Simulation summary

Task: estimate the LDA result for Ga2S2Te (I41md) (+2.4% biaxial strain in the (001) plane) (remark: doubtful).
Answer: direction-averaged hole mass m<sub>h</sub> (harmonic mean) 1.842 mₑ

Task: estimate the PET-OMat-S (machine-learned potential) result for monoclinic NaLiNbO<sub>2</sub> (Cm, monoclinic).
Answer: atomic volume 13.0 A^3/atom

Measurements on ZnO (P63mc) find a highest zone-centre phonon of 551.7 cm⁻¹ (single crystal, 10 K, inelastic neutron scattering).
Task: estimate the PBEsol result for B3 zinc monoxide (remark: without LO-TO splitting).
Answer: top zone-centre optical mode 384 cm⁻¹

Task: estimate the PBEsol result for trigonal CaH<sub>12</sub>O<sub>6</sub>Br<sub>2</sub> (P321, trigonal) (-1% uniaxial strain along [0001]).
Answer: strain-induced change in total energy 0.202 meV per atom and applied uniaxial stress (σ > 0 for tension) -0.297 GPa